compound, symmetry, case, theory, remark, result, measured
C2H4O2SSe, Pc, -, r2SCAN+rVV10, -, "computed direct gap Eg,dir 3.687 eV", -
C20Cl14N4, P-1, at 3 GPa, HSE06+D3, -, "computed direct gap Eg,dir 2.033 eV; hole effective mass (harmonic mean over directions) 3.219 m0", -
Ag3PO4, Pnma, -, DFT (PBEsol), doubtful: the gap is so narrow that the bands may be crossed or inverted, "computed direct gap Eg,dir 0.136 eV", -
HfSnGe2O8, C2/m, -, HSEsol, -, "computed direct gap Eg,dir 3.620 eV", -
NiGeO3, R-3, -, DFT (r2SCAN), doubtful: two programs disagree under PBEsol, "computed direct gap Eg,dir 2.844 eV", -
C7H5NS5, P-1, "-1.5% uniaxial strain along [100], other dimensions held", HSE06+D3(BJ), -, "computed direct gap Eg,dir 1.885 eV", -
Ca2Pd2TeSeO12, C2, -, hybrid DFT (HSE06), -, "computed direct gap Eg,dir 3.624 eV; hole effective mass (harmonic mean over directions) 3.387 m0", -
B1 aluminium nitride, -, +0.75% uniaxial strain along [001], TASK, -, "computed direct gap Eg,dir 7.553 eV", "AlN (F-43m): smallest direct gap 5.93 eV (film, spectroscopic ellipsometry)"
PbZrN2, I-42d, -, hybrid DFT (HSE06), -, "computed direct gap Eg,dir 1.163 eV; hole effective mass (harmonic mean over directions) 0.643 m0", -
post-aragonite SrCO3, Pmmn, -, RS-DDH, -, "computed direct gap Eg,dir 8.156 eV", -
elemental sulfur, Pnnm, at 1.5 GPa, HSEsol, -, "computed direct gap Eg,dir 3.075 eV", -
lanthanum stannate, Fd-3m, -, PBE0, -, "computed direct gap Eg,dir 5.160 eV", "optical gap 3.93 eV (cubic, hydrothermal powder, 13 nm crystallites, from absorption edge, UV-vis diffuse reflectance)"
CsBrI6, C2/m, -, LDA (VWN), -, "computed direct gap Eg,dir 0.850 eV", -
Ga5Al3As8, R3m, -, hybrid DFT (HSE06), -, "computed direct gap Eg,dir 1.662 eV", -
carbon dioxide, Pbcn, -, DFT (PBEsol), -, "computed direct gap Eg,dir 6.816 eV", -
Rb2SnH5F, I4mm, +0.75% uniaxial strain along [100], DD-r2SCANH, -, "computed direct gap Eg,dir 4.746 eV; median energy of optical excitations 10.42 eV", -
CdBi2O6, C2, on the lattice of ZnBi2O6, hybrid DFT (HSE06), -, "computed direct gap Eg,dir 0.694 eV", -
CsMgAlP2, C2/m, on the lattice of CsCdAlP2, HSEsol, -, "computed direct gap Eg,dir 2.226 eV", -
Rb2InBiCl6, Fm-3m, -, hybrid DFT (HSE06), -, "computed direct gap Eg,dir 1.821 eV; median energy of optical excitations 5.995 eV", -
elemental nitrogen, P6_3/mmc, -, r2SCAN50, -, "computed direct gap Eg,dir 13.31 eV", "N2 (Pa-3): optical gap 8.5 eV (film, 6 K, VUV absorption)"
C14H14B2N2O12Pt, P-1, at 4.5 GPa, HSE06+D3(BJ), -, "computed direct gap Eg,dir 2.607 eV", -
KAg3HfTe4, P-43m, -, hybrid DFT (HSE06), -, "computed direct gap Eg,dir 3.030 eV; hole effective mass (harmonic mean over directions) 0.571 m0", -
BeCd3S2Te2, R3m, -, HISS, -, "computed direct gap Eg,dir 1.345 eV; hole effective mass (harmonic mean over directions) 0.337 m0", -
Ca2ZnNSb, P2_1/m, on the lattice of Sr2ZnNSb, DFT (PBEsol), -, "computed direct gap Eg,dir 0.483 eV", -
β-dimagnesium silicate, -, -, GW (G0W0@PBEsol), -, "computed direct gap Eg,dir 7.534 eV", "Mg2SiO4 (forsterite, Pnma): band gap 8.8 eV (298 K, approximate value)"
In2NbVO8, P2, on the lattice of In2TaNbO8, hybrid DFT (HSE06), -, "computed direct gap Eg,dir 3.470 eV", -
TaOBr2I, C2/m, -, GW (G0W0@HSE06), -, "computed direct gap Eg,dir 3.310 eV", -
lanthanum lutetium oxide, P3m1, -1.5% uniaxial strain along [11-20], HSE06@PBE, -, "computed direct gap Eg,dir 6.270 eV", "LaLuO3 (Pnma): optical gap 5.6 eV (at an unstated temperature, on a single crystal)"
AgCdAlTe3, Cm, +1.6% biaxial strain in the (001) plane, AM05, -, "computed direct gap Eg,dir 0.421 eV", -
SnGe4Te5, Cm, +2% uniaxial strain along [100], PBE0@PBE, -, "computed direct gap Eg,dir 1.076 eV", -
MgHg5S3Te3, P3m1, -, M08-SO, -, "computed direct gap Eg,dir 1.401 eV", -
MgZnMo2O8, P2, +0.75% shear strain between [010] and [001], HSE06@PBE, -, "computed direct gap Eg,dir 4.218 eV", -